Simulation summary

| compound | symmetry | system | method | remark | bulk modulus [GPa] | expt. |
|---|---|---|---|---|---|---|
| orthorhombic CuSrOSe | Cmcm, #63 | - | PBEsol | - | 51 | - |
| hexagonal GaInSe2 | P6_3mc, #186 | - | PBE+D3(BJ) | - | 33 | - |
| Fe2Pt3Mn3 | P-4m2 | - | PET-OMat-S (machine-learned potential) | not the ground state | 97 | - |
| MoNiP2 | P-3m1 | - | PET-OMat-S (machine-learned potential) | - | 187 | - |
| InAlGa2As2Bi2 | Pm | - | PBEsol | - | 50 | - |
| tetragonal Al3As2Sb | I-4m2, #119 | - | PBEsol | - | 65 | - |
| VWCN | Pmn21 | - | PET-MAD-S 1.6 (machine-learned potential) | - | 311 | - |
| rhombohedral RhAl (rhodium aluminide) | R-3m, #166 | on the lattice of CoAl | PBEsol | - | 352 | - |
| trigonal VZr2CN2 | P-3m1, #164 | - | SevenNet-0 (machine-learned potential) | - | 271 | - |
| tetragonal Pd3CoGe2Si2 | P4mm, #99 | - | PET-OMat-S (machine-learned potential) | - | 146 | - |
| MnFe3 | Cmmm | - | SevenNet-l3i5 (machine-learned potential) | - | 103 | - |
| tetragonal Ni2Ru3 | P4/mmm, #123 | - | SevenNet-0 (machine-learned potential) | - | 251 | - |
| trigonal CoAg2GeO4 | P-3m1, #164 | - | PBE+D3(BJ) | - | 71 | - |
| TaNbS4 | P-6m2 | - | rVV10 | - | 53 | - |
| rhombohedral Zn2Mg3O5 | R-3m, #166 | - | MACE-MPA-0 (machine-learned potential) | - | 159 | - |
| LiBiO3 | R-3c | - | MACE-MPA-0+D3(BJ) (machine-learned potential) | - | 114 | - |
| CoF2 | P42/mnm | - | SevenNet-l3i5 (machine-learned potential) | - | 94 | bulk modulus = 104 GPa (at room temperature, by x-ray diffraction under pressure) |
| anti-K2NiF4-type Ca4P2O | - | - | r²SCAN | - | 67 | - |
| tetragonal PtPd4Fe5 | P4/mmm, #123 | - | PET-OMat-S (machine-learned potential) | - | 149 | - |
| rock salt indium nitride | Fm-3m, #225 | - | LAK | - | 168 | bulk modulus = 170 GPa (rocksalt) |
| rock-salt ScN | Fm-3m | - | PBE | - | 200 | bulk modulus = 221 GPa (powder, synchrotron XRD in a diamond anvil cell to 53.9 GPa) |
| trigonal ZrW3N4 | P3m1, #156 | - | PET-OMat-S (machine-learned potential) | - | 241 | - |
| KTlCl2 | P-3m1 | - | PBE | - | 22 | - |
| Mg2CdCaTe4 | Cm | - | PBEsol | - | 33 | - |
| orthorhombic GaInAsP | Pmn2_1, #31 | - | PET-OMat-S (machine-learned potential) | - | 60 | - |
| CuPt-ordered Ga2PAs | R3m | - | PBE | - | 70 | - |
| open-framework silicon (Si24) | - | - | PBE | - | 78 | bulk modulus = 91 GPa (powder, synchrotron X-ray diffraction in a diamond anvil cell) |
| rhombohedral LaMg2SbO6 | R-3, #148 | - | MACE-MPA-0 (machine-learned potential) | - | 133 | - |
| monoclinic Zn3CuO4 | Cm, #8 | - | MACE-MPA-0 (machine-learned potential) | - | 123 | - |
| tetragonal AlIn6N7 | I-4m2, #119 | - | PET-OMAD-S (machine-learned potential) | - | 139 | - |
| tetragonal NbZrHfGeO8 | I-4, #82 | - | MACE-MPA-0 (machine-learned potential) | - | 197 | - |
| tetragonal SnInLa4Ge4 | P4/m, #83 | - | SevenNet-0 (machine-learned potential) | - | 58 | - |